First-principles data

According to PBEsol, Fe₉CoPt₂ (space group C2/m, monoclinic) (+4.5% (001) biaxial strain, out-of-plane dimension fixed) has an electronic density of states near the Fermi level (within about 0.4 eV) of 0.838 states/eV per atom, a spin polarization near EF of -58.90 %, a max. atomic spin moment ms of 2.841 μ_B, an E(ε) − E(0) of 62.72 meV atom⁻¹ and an average in-plane normal stress (+ tensile, − compressive) of 16.65 GPa. At the PBEsol level, NaLiV₂Se₃S (space group C2/m, monoclinic) ((001) biaxial strain, ε = +1.5%) (remark: doubtful: the gap is so narrow that the bands may be inverted) shows a CBM effective mass of 0.81 m₀. When FePt3 (Pm-3m) is measured, the volume is 14.42 Å³/atom (diffraction). At the SevenNet-0 (machine-learned potential) level, L12 FePt3 (space group Pm-3m) (remark: not the ground state) shows an atomic volume of 15 Å3/atom. At the HSE12s level, TiRhAgAl (space group I4̄m2, tetragonal) shows an electronic density of states near the Fermi level (within about 0.2 eV) of 0.669 states/eV per atom and an avg. Fermi velocity vF of 3.217 10⁵ m/s. According to r2SCAN, W5Ta (space group P4/mmm) (+1% biaxial strain in the (001) plane) has an ε⊥ (normal to the (001) plane) of -0.844 %. As measured, unstrained HgS (P3221) has a volume of 23.55 Å³/atom (diffraction). According to SevenNet-0+D3(BJ) (machine-learned potential), alpha-HgS ((112̄0) biaxial strain, ε = -0.75%) has an atomic volume of 24 Å3/atom. At the PET-OMat-S+D3(BJ) (machine-learned potential) level, MgCu₂SiTe₄ (space group I4̄2m, tetragonal) (remark: without LO-TO splitting) shows a top zone-centre optical mode of 365 cm^-1. At the PBEsol level, Mg₂Ta₂O₇ (space group Fd3̄m, cubic) shows a Poisson's ratio (Voigt–Reuss–Hill average) of 0.242, a longitudinal sound speed in the polycrystalline material of 6.340 km s⁻¹, a transverse elastic wave velocity in the polycrystal of 3.700 km s⁻¹ and a Debye temperature from elastic constants of 533.6 K. At the PBEsol level, Ni₄GaGe₃ (space group R3, rhombohedral) shows a heat of formation of -0.3 eV/atom. According to r2SCAN, Ba₄BiTe₂I (space group I4/mmm, tetragonal) (remark: doubtful) has a CBM effective mass of 0.35 m₀. According to PBEsol+D3, HgGa2S2Se2 (space group P1) has a direction-averaged hole mass mh (harmonic mean) of 0.332 m₀. At the PBEsol level, MgAlInHfO₆ (space group R3, rhombohedral) shows a frequency of the lowest Γ-point optical mode (negative values denote imaginary frequencies) of 162.4 cm^-1, an orientationally averaged electronic relative permittivity εr,∞ of 4.031, an orientationally averaged refractive index in the long-wavelength limit of 2.008 and an optical anisotropy Δn (ne − no) of -0.029. At the r²SCAN+rVV10 level, HgI (space group I4/mmm) shows a CBM effective mass of 0.20 m₀. At the PBEsol level, NbCo4Ge3 (space group I4/mmm) shows a calculated density of 9.264 g/cc, a mean nearest-neighbor separation of 2.466 Å, a lattice parameter a of 3.931 Å, a c-axis lattice parameter of 12.68 Å and an average nearest-neighbor distance at the 14-coordinate Nb site of 2.735 Å. According to rVV10, CS₂ (space group P4₂/mnm, tetragonal) (under an applied pressure of 1 GPa) has a CBM effective mass of 0.89 m₀. At the optB88-vdW level, LiVPtHg (space group F4̄3m, cubic) (keeping the LiVPtZn lattice) shows a Poisson's ratio (Voigt–Reuss–Hill average) of 0.423. At the r2SCAN level, BaOsFeO₆ (space group P3̄1m, trigonal) shows a magnetization M of 0.4 μB/atom. According to r2SCAN, Cs₂NaNbOF₅ (space group I4mm, tetragonal) has an electronic density of states near the Fermi level (within about 0.2 eV) of 0.547 states/eV per atom. At the r2SCAN level, YAuSnS₃ (space group Cmcm, orthorhombic) ((001) biaxial strain, ε = +1.5%) shows a lattice parameter a of 4.109 Å, a lattice parameter b of 14.36 Å, a c-axis lattice parameter of 10.15 Å, a calculated density of 5.555 g/cc, a mean nearest-neighbor separation of 2.520 Å and a shortest Au nearest-neighbour distance of 2.324 Å. According to HSEsol, Mg₂Ni₁₀As₃P (space group C2, monoclinic) ((010) biaxial strain, ε = +1.5%) has an atomic volume of 13 Å3/atom. At the MACE-MPA-0 (machine-learned potential) level, RuNi3GeSi3 (space group R3) shows an elastic stiffness constant C44 of 69.26 GPa, a Poisson's ratio (Voigt–Reuss–Hill average) of 0.336, a longitudinal sound speed in the polycrystalline material of 6.016 km s⁻¹, a transverse elastic wave velocity in the polycrystal of 2.992 km s⁻¹ and a Debye temperature from elastic constants of 435.4 K. According to PBEsol, Sr₄CaO₅ (space group I4/m, tetragonal) has a Voigt–Reuss–Hill shear modulus of 62.54 GPa, a Young's modulus (Voigt–Reuss–Hill average) of 154.4 GPa, an elastic stiffness constant C11 of 187.1 GPa, an elastic stiffness constant C12 of 54.95 GPa and an elastic stiffness constant C13 of 49.53 GPa. As measured, NiTi (austenite, Pm-3m) at ambient pressure has a band gap of 0 eV (metallic, no gap). According to WC, NiTi austenite (under an applied pressure of 16 GPa) has a calculated E_gap of 0.0 eV. At the PBEsol+D3 level, H₈NC₃Cl (space group P2₁/c, monoclinic) (+2.4% axial strain in the [010] direction) shows a direction-averaged hole mass mh (harmonic mean) of 3.585 m₀.